With PET-OMat-S (machine-learned potential), we obtain for As4Cs4GaV (I222, orthorhombic) ((010) plane strained biaxially by -2.4%) an energy relative to the unstrained structure of 4.508 meV per atom and an average in-plane stress (tensile positive) of -0.824 GPa.

Calculations on GeSn (I-4m2, tetragonal) with GFN1-xTB (tight binding) (remark: without LO-TO splitting) yield a maximum zone-center phonon frequency (no LO-TO splitting) of 181 1/cm.

Calculations on BiLiO3 (R-3c, rhombohedral) with revPBE (remark: without LO-TO splitting) yield a maximum zone-center phonon frequency (no LO-TO splitting) of 532 1/cm.

Calculations on Ag2Cu3NiSn2 (Pm, monoclinic) ((100) plane strained biaxially by -3%) with WC yield an average DOS within approximately ±0.2 eV of the Fermi level of 0.359 states/eV per atom.

With r2SCAN+D3(BJ), we obtain for Sn3PtS6Se2 (Cm) (at 1 GPa) a lattice parameter a of 23.59 Å, a unit cell dimension b of 3.660 Å, a cell length c of 6.327 Å, a density of 5.677 g/cc, an avg. NN distance rNN of 2.512 Å and a minimum first-shell coordination distance d_min of Sn of 2.545 Å.

With DFT (r2SCAN), we obtain for cubic AlLaO3 (Pm-3m, cubic) ((001) plane strained biaxially by -0.75%) a computed energy gap of 3.75 eV. In the lab, unstrained AlLaO3 (perovskite) shows a band gap of 5.6 eV (d-state bandgap).

Calculations on Be (P63/mmc) (-1.6% biaxial strain in the (0001) plane) with DFT (PBEsol) yield a lattice parameter a of 2.222 Å, a cell length c of 3.550 Å, a density of 1.971 g/cc, an avg. NN distance rNN of 2.190 Å, a minimum first-shell coordination distance d_min of Be of 2.190 Å and a longest Be–X distance (X = first-shell neighbor) of 2.222 Å. In the lab, unstrained Be (hcp, P63/mmc) shows a = 2.286, c = 3.589 Å (single crystal, 300 K, single-crystal energy-dispersive XRD). In the lab, unstrained Be (hex, P63/mmc) shows a density of 1.848 g/cm³.

Calculations on TiWRu2 (P4/mmm) with SCAN yield an average DOS within approximately ±0.2 eV of the Fermi level of 0.622 states/eV per atom and an average Fermi velocity of 4.954 10⁵ m/s.

With PET-OMat-S (machine-learned potential), we obtain for MgCuZn2 (Fm-3m) a wavenumber of the lowest-lying optical phonon at the Brillouin zone centre (negative if imaginary) of 119.9 1/cm.

Calculations on Ga2Ge2Te5 (P-3m1, trigonal) with LDA+SOC yield an average DOS within approximately ±0.2 eV of the Fermi level of 0.397 states/eV per atom.

Calculations on L10 NiPt with AM05 yield a wavenumber of the lowest-lying optical phonon at the Brillouin zone centre (negative if imaginary) of 196.4 1/cm.

Calculations on MnTe (P6_3/mmc, hexagonal) (-2% strain applied along the [11-20] axis) with HSEsol (remark: not the ground state) yield a computed energy gap of 0.00 eV. As measured, MnTe (P63/mmc) has a band gap of 1.3 eV (roughly, an indirect gap, at liquid-helium temperature, on a bulk sample).

With WC, we obtain for Mg2AgCd (Fm-3m) (at 2 GPa) an average DOS within approximately ±0.2 eV of the Fermi level of 0.258 states/eV per atom and an average Fermi velocity of 13.22 10⁵ m/s.

With PET-OMAD-S (machine-learned potential), we obtain for W5GeSi9 (Imm2) a bulk modulus B0 of 212 GPa.

Calculations on MnSbSe3 (C2/m, monoclinic) with DFT (LDA) yield a total magnetic moment per atom of 0.00 μ_B/atom.

With mBJ, we obtain for Al2Bi5LaO12 (Cm, monoclinic) a computed minimum vertical band gap of 3.800 eV.